Computed values

## Cr<sub>2</sub>O<sub>11</sub>P<sub>3</sub> (space group Cc)
HSE06 results
mean atomic volume: 11.9 Å³ per atom

## Na<sub>3</sub>O<sub>8</sub>V<sub>3</sub> (space group P-3m1)
r2SCAN results
mean atomic volume: 12.5 Å³ per atom

## AlGe<sub>3</sub>Ni<sub>4</sub> (space group Cm)
r2SCAN results
mean atomic volume: 13.1 Å³ per atom

## V5Si3N (space group P63/mcm)
r2SCAN results
mean atomic volume: 11.8 Å³ per atom

## Bi2(SeO4)(TeO3)2 (space group C2/c)
r²SCAN+rVV10 results
mean atomic volume: 15.0 Å³ per atom
lab value: volume 14.83 Å³/atom (173 K, diffraction)

## HfSSe<sub>2</sub> (space group P2<sub>1</sub>/m)
optB86b-vdW results
mean atomic volume: 22.1 Å³ per atom

## AgFSSr (space group P4/nmm)
r2SCAN results
mean atomic volume: 18.8 Å³ per atom

## PdTe<sub>5</sub> (space group P-3m1)
r2SCAN results
mean atomic volume: 28.7 Å³ per atom

## Ba8As5H (space group I-4)
r2SCAN results
mean atomic volume: 35.2 Å³ per atom

## Ca<sub>2</sub>LiSi<sub>2</sub> (space group P4/mbm)
r2SCAN results
mean atomic volume: 23.7 Å³ per atom

## BaGa<sub>2</sub>Te<sub>4</sub> (space group I422)
r²SCAN+rVV10 results
mean atomic volume: 34.8 Å³ per atom

## CrO<sub>5</sub>P (space group P4/n)
HSE06+D3 results
mean atomic volume: 11.2 Å³ per atom